| Crystal | Symmetry | System | Functional | Remark | Largest on-site spin moment [μB] | experiment |
|---|---|---|---|---|---|---|
| β-CsCrCl₃ (010) | - | 14.2 Å film | DFT (PBE) | not the ground state | 3.819 | - |
| CeAsS | No. 129 | - | DFT-LDA | - | 0.570 | - |
| MnAlO₃ | No. 2 | - | r2SCAN meta-GGA | - | 3.184 | - |
| rhombohedral CrCl3 | R-3 | - | DFT-LDA | - | 3.123 | ordered moment 2.86 μB (for Cr, at 5.5 K, by neutron diffraction, on a single crystal) |
| Zn₄Si₃GeN₈ | No. 1 | neutral missing silicon atom (site 2 of 3), 32-atom cell | r2SCAN meta-GGA | doubtful | 0.570 | - |
| MnS | No. 119 | - | r2SCAN meta-GGA | - | 4.127 | MnS (α, Fm-3m): ordered moment 5 μB (for Mn, low temperature, neutron diffraction) |
| MgP₂Mo₂O₁₀ | No. 1 | - | DFT (PBE) | - | 0.960 | - |
| KCrS2 | R-3m | - | PW91 | - | 2.777 | ordered moment 3.04 μB (powder, for Cr, neutron diffraction) |